DFT results

Task: estimate the sX-LDA result for RuAlCl₆ (R3̄m, #166) (+1% uniaxial strain along [0001]) (remark: not the ground state).
Answer: maximum local spin moment 0.983 μ_B

Q: What does LDA give for MnTe (I-4m2)?
A: The maximum local spin moment is 4.444 μ_B.
Experiment gives MnTe (NiAs type, P63/mmc) an ordered moment of 5 μB (for Mn).

Task: estimate the LDA result for Ba₂LaRuO₆ (R3̄, #148) (-1% uniaxial strain along [0001]) (remark: not the ground state).
Answer: maximum local spin moment 1.865 μ_B
In experiments on unstrained Ba2LaRuO6 (P-1), the ordered moment is 1.96 μB (powder, for Ru, neutron diffraction).

Q: What does HSE06 give for CaInVF₆ (P312, #149) (-2.25% uniaxial strain along [0001])?
A: The maximum local spin moment is 1.663 μ_B, the strain energy is 0.603 meV atom⁻¹ and the stress along the uniaxial loading direction (positive for tension) is -0.448 GPa.

Q: What does BEEF-vdW give for GdY₃O₄F₄ (Cm, #8)?
A: The maximum local spin moment is 6.759 μ_B.

Q: What does PBEsol give for BaNi (P63/mmc) (on the lattice of BaPt)?
A: The maximum local spin moment is 0.000 μ_B.

Task: estimate the HSE06 result for YCoF6 (R-3).
Answer: maximum local spin moment 3.343 μ_B

Q: What does PBEsol give for MnAlF₅ (Immm, #71)?
A: The maximum local spin moment is 4.267 μ_B.
Experiment gives MnAlF5 (phase not stated) an ordered moment of 4.05 μB (for Mn, 1.2 K).

Task: estimate the PBEsol+SOC result for K3MgCoBiO6 (C2).
Answer: maximum local spin moment 2.579 μ_B and maximum absolute m_orb over all atomic sites 0.257 μ_B

Q: What does BEEF-vdW give for Cu₂CoBr₄ (I4̄2m, #121)?
A: The maximum local spin moment is 2.340 μ_B.

Task: estimate the r²SCAN+D3(BJ) result for Ca5VO6 (C2/m) (+1% uniaxial strain along [010]) (remark: not the ground state).
Answer: maximum local spin moment 2.416 μ_B